DFT results

With DFT-PBEsol, we obtain for Ba2Sr2HfZr3O12 (space group P4mm) a mean atomic volume of 14.3 Å3/atom.

With PBEsol+D3(BJ), we obtain for Pb_In in AuGaIn (space group F-43m) (substitution level 1/8) (remark: doubtful: it includes the strain energy of another functional's geometry) a ΔE_sub of 0.49 eV.

Calculations on a sheet of ZrSnSe4 with DFT-PBEsol yield a workfunction of 5.89 eV.

With DFT-HSE06, we obtain for a 2D sheet of HfS10Sn4 (space group C2/m) (number of layers: 1) (remark: doubtful: the k-mesh, or the interpolation on it, may be too coarse) a conduction band minimum below the vacuum level of 5.34 eV.

With DFT-r2SCAN, we obtain for the (0001) surface of C40 NbSi2 (space group P6422) (4.4 Å film) (remark: doubtful: it includes the strain energy of another functional's geometry) a γ_surf of 2.23 J/m2.

Calculations on Br_Se in a sheet of tungsten(IV) selenide (substitution level 1/24) with DFT-PBEsol (remark: doubtful) yield a ΔE_sub of 1.51 eV.

Calculations on BiGaO3(001) (space group C2/m) (13.8 Å slab) with DFT-PBE yield a conduction band minimum below the vacuum level of 3.14 eV.

With PBE+D3(BJ), we obtain for GaIn3Se4 (space group P3m1) a lattice parameter a of 3.963 Å and a lattice constant c of 16.59 Å.

With PW91, we obtain for chalcopyrite magnesium silicon nitride(110) (8.2 Å slab) a calculated min. direct gap of 2.623 eV. In experiments on MgSiN2 (Pna21), the smallest direct gap is 6.35 eV (film, optical transmittance).

Calculations on a 2D sheet of BiSbSnTe4 (space group R3m) (2 monolayers) with rev-vdW-DF2 yield a mean nearest-neighbour distance of 3.098 Å, a z_max − z_min of the atomic positions of 25.16 Å and a mean interlayer spacing ⟨d⟩ of 13.95 Å.

With MACE-MPA-0 (machine-learned potential), we obtain for La_Ba in barium manganese arsenide (space group I4/mmm) (substitution level 1/5) a ΔE_sub of -0.40 eV.

With SevenNet-l3i5 (machine-learned potential), we obtain for N2Na3O6P (space group Imm2) a mean atomic volume of 14.4 Å3/atom.

With RPBE, we obtain for v_Si^0 (site 3 of 5) in Si5Sn3 (space group R3m) (32-atom supercell) an average DOS within approximately ±0.4 eV of the Fermi level of 0.086 states/eV per atom.

Calculations on IrNiSi2(110) (space group Pmm2) (8.9 Å slab) with SevenNet-0 (machine-learned potential) yield a γ_surf of 0.82 J/m2.

With rev-vdW-DF2, we obtain for a 2D sheet of Ge2S3Sn2Te (space group Pm) (number of layers: 1) (remark: doubtful) a conduction band minimum below the vacuum level of 4.39 eV.

With WC, we obtain for B2FeNi(100) (space group Pmn2_1) (9.2 Å slab) (remark: doubtful) an average DOS within approximately ±0.2 eV of the Fermi level of 0.418 states/eV per atom.

With r2SCAN+rVV10, we obtain for a sheet of 2H-WTe2 (space group P63/mmc) (2 layers) a conduction band minimum below the vacuum level of 3.66 eV.

Calculations on t-tellurium(10-11) (5.3 Å slab) with DFT-PBE (remark: doubtful: it includes the strain energy of another functional's geometry) yield a γ_surf of 0.26 J/m2.

Calculations on Ga_Sn in C2Ge2Si3Sn (space group R3m) (substitution level 1/4) with DFT-PBEsol yield a lattice parameter a of 3.563 Å, a lattice constant c of 36.24 Å, a mean dopant-site bond length (CN = 3) of 2.094 Å and a relative change in mean atomic volume of -1.845 %.

With DFT-r2SCAN, we obtain for the (0001) surface of hexagonal Gd2O3 (space group P-3m1) (5.8 Å film) an E_vac − E_VBM of 6.15 eV.

Calculations on a 2D sheet of Br3ClF2V2 with HSE03 yield a magnetic moment of 0.50 μ_B/atom.

Calculations on P_S (site 3 of 3) in MoS3SeW (space group P3m1) (16.7% P-doped) with DFT-PBE (remark: doubtful) yield a total spin moment ms of the cell of 0.154 Bohr magnetons and a maximum local spin moment of 0.073 Bohr magnetons.

Calculations on Si_Al in AlAs3GaIn (space group P3m1) (11.1% Si-doped) with DFT-r2SCAN yield a lattice parameter a of 4.118 Å, a lattice constant c of 10.10 Å, a mean dopant-site bond length (CN = 4) of 2.442 Å and a relative change in mean atomic volume of 0.305 %.

With r2SCAN+rVV10, we obtain for Al2Th(11-20) (space group P6/mmm) (6.6 Å slab) an average DOS within approximately ±0.2 eV of the Fermi level of 0.924 states/eV per atom.

Calculations on CaF2-type cobalt disilicide(111) (12.4 Å slab) with LDA (VWN) yield a Fermi-level density of states of 0.585 states/eV per atom.

With DFT-PBE, we obtain for ErLaO3(11-20) (space group P3m1) (3.8 Å slab) a γ_surf of 0.85 J/m2.

Calculations on Ta_W in Se4SnW (space group P-6m2) (substitution level 1/4) with r2SCAN+rVV10 yield an average DOS within approximately ±0.4 eV of the Fermi level of 0.248 states/eV per atom.

Calculations on the (010) surface of InSb (space group Pmmn) (6.0 Å film) with DFT-PBE yield a workfunction of 4.41 eV. As measured, InSb (F-43m) has a work function of 4.77 eV (300 K, photoelectric emission).

With DFT-r2SCAN, we obtain for Al2AuCoTl2(11-20) (space group R-3m) (8.4 Å slab) a workfunction of 4.34 eV.

Calculations on a 2D sheet of BiSbSeTe2 (space group R3m) (2 monolayers) with r2SCAN+D3(BJ) (remark: doubtful) yield a conduction band minimum below the vacuum level of 5.04 eV.

Calculations on O_i^0 in Cu2Zn (space group I4/mmm) (supercell size: 27 atoms, reference: pure elements) with MACE-MPA-0 (machine-learned potential) yield a defect formation energy of -0.35 eV.

With DFT-PBE, we obtain for Au4HfZr(100) (space group C2/m) (13.1 Å slab) an average DOS within approximately ±0.2 eV of the Fermi level of 0.845 states/eV per atom.